First-principles data

Calculations on Nb5Cd (space group Cmmm) with r²SCAN+SOC yield a volume of 18.3 Å³ per atom.
Calculations on gamma-molybdenum monocarbide with LDA yield a volume of 10.0 Å³ per atom.
With r²SCAN, we obtain for Cd5OTe4 (space group I-4m2) (at 0.5 GPa) a volume of 29.9 Å³ per atom.
Calculations on C14H14Cl2N2OZn (space group P-1) with r²SCAN+D3(BJ) (remark: doubtful: the cell isn't fully relaxed) yield a volume of 10.6 Å³ per atom. Experiment gives C14H14Cl2N2OZn (P-1) a volume of 11.29 Å³/atom (293 K, diffraction).
With r²SCAN, we obtain for Lu2SnSe (space group R-3m) a volume of 25.6 Å³ per atom.
With HSE, we obtain for Na2AuGaF6 (space group C2/m) a volume of 14.9 Å³ per atom.
With MEAM (force field), we obtain for Pd5Cu (space group Cmmm) (+0.75% biaxial strain in the (001) plane) a volume of 14.1 Å³ per atom.
Calculations on IrNi3Cu2 (space group P-3m1) with HSE (remark: doubtful) yield a volume of 12.3 Å³ per atom.
With r²SCAN, we obtain for Ir7Co (space group I4/mmm) a volume of 13.9 Å³ per atom.
Calculations on MoWTl2O8 (space group Immm) with PET-OMat-S (machine-learned potential) yield a volume of 13.7 Å³ per atom.
With PET-OMat-S (machine-learned potential), we obtain for Ag2HfS2Se (space group C2/m) a volume of 23.7 Å³ per atom.
With BEEF-vdW, we obtain for CrIr3 (space group Pm-3m) a volume of 14.0 Å³ per atom.
Calculations on Sc2ZrPd (space group P4/mmm) (-0.5% biaxial strain in the (001) plane) with PET-OMAD-S (machine-learned potential) yield a volume of 20.0 Å³ per atom.
Calculations on Mg2PbHg4Se7 (space group R3m) (at 2 GPa) with PET-OMat-S (machine-learned potential) yield a volume of 29.5 Å³ per atom.
Calculations on W3ZrS7Te (space group P3m1) (+1.6% biaxial strain in the (0001) plane) with rev-vdW-DF2 yield a volume of 20.2 Å³ per atom.
With PET-OMat-S (machine-learned potential), we obtain for CuInSTe (space group R3m) a volume of 26.7 Å³ per atom.
With HSE, we obtain for AgBiOSe (space group P4/nmm) a volume of 19.0 Å³ per atom.
With SevenNet-0 (machine-learned potential), we obtain for Ti2GeSiO8 (space group I-4) a volume of 9.4 Å³ per atom.
Calculations on Ge3Pb6C (space group R3m) with GGA-PBEsol yield a volume of 30.7 Å³ per atom.
Calculations on Ni2Pd8Ga (space group C2/m) (no spin) with GGA-PBEsol yield a volume of 13.8 Å³ per atom.
With mBEEF, we obtain for Nb2Cu (space group P63/mmc) (at 10 GPa) a volume of 14.9 Å³ per atom.
Calculations on Sc5PdGe4 (space group P4/mmm) with r²SCAN yield a volume of 18.6 Å³ per atom.
With GGA-PBEsol, we obtain for CuAl4MnSe8 (space group R3m) a volume of 20.5 Å³ per atom.
With LAK, we obtain for magnesium metasilicate post-perovskite a volume of 8.2 Å³ per atom. In experiments on MgSiO3 (Pbca), the volume is 10.41 Å³/atom (diffraction).
Calculations on A15 Ti3Ir (+1% uniaxial strain along [001]) with MACE-MPA-0 (machine-learned potential) yield a volume of 15.4 Å³ per atom. In the lab, unstrained Ti3Ir (Pm-3n) shows a volume of 15.64 Å³/atom (diffraction).
Calculations on Ga7P2As3Sb2 (space group Cm) (at 1 GPa) with WC yield a volume of 23.4 Å³ per atom.
Calculations on BaScRhO6 (space group P-31c) (-1% biaxial strain in the (0001) plane) with GGA-PBEsol (remark: doubtful) yield a volume of 15.2 Å³ per atom.
Calculations on Be2Ge2PSbAs2 (space group Pm) (P1 order with 50% unlike pairs) with MACE-MPA-0 (machine-learned potential) yield a volume of 20.8 Å³ per atom.
Calculations on HfTiAsB (space group P63mc) with r²SCAN yield a volume of 15.5 Å³ per atom.
Calculations on Hg4CdSe2Te3 (space group R3m) with PET-OMat-S (machine-learned potential) yield a volume of 34.3 Å³ per atom.
Calculations on Hf3ZrS5Te3 (space group P3m1) with r²SCAN+D3(BJ) yield a volume of 25.3 Å³ per atom.
Calculations on HfWTi2Si4 (space group Pmm2) with r²SCAN yield a volume of 15.4 Å³ per atom.